Computed values

FeOCl (iron oxychloride) in P2/c by LDA (VWN) → largest spin moment on one atom 3.412 μB
Sn4SSe2Te in Pmm2 by PBE → computed band gap 0.0 eV
Ta2WMo3C6 in Cm by PET-OMat-S (machine-learned potential) (remark: without LO-TO splitting) → highest zone-center phonon frequency 679 cm-1
La3HgN in Pm-3m, at 1 GPa by PET-MAD-S 1.6 (machine-learned potential) → volume 26 Å³/atom
ordered AlP0.5As0.5 in F-43m by GFN1-xTB (tight binding) → lowest optical phonon at the zone centre (negative if imaginary) 59.16 cm⁻¹
CdPbSSe in P6_3mc, -2.25% uniaxial strain along [0001] by HSE06 → computed band gap 1.8 eV
WTe2 (tungsten ditelluride), two-dimensional crystal, +3% uniaxial strain along a shortest lattice vector by Stillinger-Weber (force field) → energy relative to the unstrained cell 8.320 meV/atom, uniaxial stress, positive in tension 2.374 N/m
CO8Si2Ti in P3 by PBEsol → computed smallest direct gap 3.822 eV
Sn3Si5 in P3m1 by GFN1-xTB (tight binding) → volume 26 Å³/atom
delta′-niobium nitride in P6_3/mmc, +1% uniaxial strain along [0001] by PBEsol → lowest optical phonon at the zone centre (negative if imaginary) 178.8 cm⁻¹
Mo (molybdenum), at 5 GPa by MACE-MPA-0 (machine-learned potential) → volume 15 Å³/atom; vs measured: Mo (Im-3m) at ambient pressure: volume = 15.59 Å³/atom (diffraction)
K2CaC2O6 in R-3m by SCAN (remark: doubtful) → hole mass (harmonic mean over directions) 2.271 m_e
Mn2Ni in I4/mmm by r2SCAN (remark: not the ground state) → net magnetic moment 2.1 μB/atom
As2B3Ga2InP4 in P1 by PET-MAD-S 1.6 (machine-learned potential) → bulk modulus 96 GPa
Ba4HfZrPb2O12 in P4/mmm by PBE → formation energy -2.5 eV/atom
LuYTa2O8 in C2, on the lattice of ScYTa2O8 by MACE-MPA-0 (machine-learned potential) → lowest optical phonon at the zone centre (negative if imaginary) 107.2 cm⁻¹
AgAlGa in R-3m by PET-OMat-S (machine-learned potential) → volume 19 Å³/atom
Al2B2GaN5 in Cm, -1% uniaxial strain along [001] by PBEsol → energy relative to the unstrained cell 0.926 meV/atom, uniaxial stress, positive in tension -3.281 GPa
SiYb in Cmcm, +1.6% uniaxial strain along [100], other dimensions held by MACE-MPA-0 (machine-learned potential) → energy relative to the unstrained cell 1.665 meV/atom, uniaxial stress, positive in tension 1.452 GPa
Si in Pm-3m, started as R-3m by LDA → volume 16 Å³/atom; vs measured: Si (Fd-3m): volume = 20.02 Å³/atom (298 K, diffraction)
Co2NiSi6 in I4/mmm by PBE → volume 13 Å³/atom
ClCs2F in R-3m by PBE → lattice constant a 4.621 Å, lattice constant c 23.13 Å, density 3.729 g/cm³, mean distance to the nearest neighbour 3.220 Å
RuCoNi2Si8 in P2/m, -3% biaxial strain in the (001) plane, other dimensions held by PET-OMat-S (machine-learned potential) → energy relative to the unstrained cell 26.67 meV/atom, mean in-plane stress, positive in tension -11.11 GPa
O8Ta3W in Cmmm, +3% biaxial strain in the (001) plane, other dimensions held by PBE → density of states within about 0.4 eV of the Fermi level 0.447 states/eV per atom, energy relative to the unstrained cell 37.57 meV/atom, mean in-plane stress, positive in tension 16.23 GPa
ReTaYZn in F-43m, on the lattice of ScTaReZn by PBE → density of states within about 0.2 eV of the Fermi level 0.706 states/eV per atom, mean Fermi velocity 3.485 10⁵ m/s
AsGa2In2P3 in R3m, +1.5% biaxial strain in the (0001) plane by PET-OMat-S+D3(BJ) (machine-learned potential) → volume 24 Å³/atom
MgZnSn4O10 in Amm2 by r2SCAN → lowest optical phonon at the zone centre (negative if imaginary) 77.52 cm⁻¹
O6SnSr2Ti in I4/m, +2.4% biaxial strain in the (001) plane, other dimensions held by PBE → computed band gap 2.6 eV
SSe2V2 in P-3m1, at 2 GPa by PBE+D3(BJ) (remark: doubtful: the run may have ended in a false, metastable or unconverged electronic or spin state) → density of states within about 0.2 eV of the Fermi level 0.675 states/eV per atom, spin polarisation near the Fermi level 20.34 %, largest spin moment on one atom 1.746 μB
ordered TaAs0.5P0.5 in P-6m2, +3% uniaxial strain along [11-20], other dimensions held by PBE → density of states within about 0.2 eV of the Fermi level 0.160 states/eV per atom, mean Fermi velocity 3.615 10⁵ m/s
Co6NbTi in P-6m2 by MACE-MPA-0 (machine-learned potential) → shear modulus (Hill average) 78.34 GPa, Young's modulus (Hill average) 208.4 GPa, elastic constant C11 343.4 GPa, elastic constant C12 164.0 GPa, elastic constant C13 128.2 GPa, elastic constant C33 321.4 GPa
MoSe4Ta, two-dimensional crystal, -3% uniaxial strain in its plane, at right angles to a shortest lattice vector by PBE (remark: without LO-TO splitting) → highest zone-center phonon frequency 310 cm-1